DFT results

| compound | space group | case | functional | remark | result | measured |
|---|---|---|---|---|---|---|
| Lu2Mn3NiGa4 | C222 | - | DFT (PBEsol) | not the ground state | formation energy -0.30 eV/atom | - |
| Y3TiB8 | P6/mmm | - | DFT (r2SCAN) | - | density 4.926 g/cm³; mean distance to the nearest neighbour 2.093 Å; lattice constant a 6.486 Å; lattice constant c 3.710 Å; mean distance from Y to its 12 nearest neighbours 2.657 Å; mean distance from Ti to its 12 nearest neighbours 2.576 Å | - |
| HfCo2Ag | P4/mmm | lattice parameters set to HfCo2Cu values | DFT (PBEsol) | - | calculated band gap 0.00 eV | - |
| Ga5P2As2Sb | R3m | - | hybrid DFT (HSE06) | - | formation energy -0.40 eV/atom | - |
| OsO2 | P42/mnm | +1.8% shear strain between [110] and [001] | DFT (r2SCAN) | - | electron-phonon coupling constant λ 0.318; electrons' mean free path at 300 K 10.45 nm | - |
| RbNa2SbSeS3 | Cm | - | hybrid DFT (HSE06) | - | calculated smallest direct gap 3.155 eV | - |
| ErFe2Si2 | I4/mmm | biaxially strained by +2% in the (001) plane, cell otherwise fixed | PBEsol+SOC | - | magnetic moment 0.60 μB/atom | - |
| Ba2Pt2SnSbGe4 | Amm2 | - | DFT (r2SCAN) | - | highest zone-centre vibration of the computed cell 212.1 cm⁻¹; energy of mixing from BaPtSnGe2 and BaPtSbGe2 in the I4mm structure 1.684 meV/atom | - |
| SrLaTi2O6 | I-42m | - | r2SCAN+rVV10 | - | formation energy -3.60 eV/atom | - |
| TlClBr2 | P1 | - | rVV10 | - | hole mass (harmonic mean over directions) 1.690 m_e; shear modulus (Hill average) 6.36 GPa; Young's modulus (Hill average) 16.67 GPa; Poisson's ratio (Hill average) 0.309 | - |
| Na3LuO3 | Pm-3m | - | PET-OMAD-S (machine-learned potential) | - | lowest optical phonon at the zone centre (negative if imaginary) 132.5 cm⁻¹; mean lattice thermal conductivity at 300 K 8.583 W/(m K); mean lattice thermal conductivity at 300 K with a single isotope of each element 8.588 W/(m K) | - |
| A15 Mo3Pt | Pm-3n | - | DFT (r2SCAN) | - | volume 15.5 Å³/atom | volume = 15.50 Å³/atom (diffraction) |
| MnSn | P213 | - | DFT (r2SCAN) | - | density 7.403 g/cm³; mean distance to the nearest neighbour 2.810 Å; lattice constant a 5.381 Å; mean distance from the Sn site to its 13 nearest neighbours 3.091 Å | - |
| α-Cs3Sb2Cl9 | P-3m1 | - | DFT (r2SCAN) | - | lowest optical phonon at the zone centre (negative if imaginary) 30.54 cm⁻¹ | - |
| Nb5WC3N3 | P3m1 | - | DFT (r2SCAN) | - | formation energy -0.84 eV/atom | - |
| Ta3Mo3Pt2 | R32 | - | EAM (force field) | - | shear modulus (Hill average) 81.89 GPa; Young's modulus (Hill average) 219.7 GPa; highest zone-centre vibration of the computed cell 287.9 cm⁻¹; energy of mixing from Mo3Pt and Ta3Pt in the Pm-3n structure -56.64 meV/atom; Poisson's ratio (Hill average) 0.342; longitudinal speed of sound in a polycrystal 4.766 km/s | - |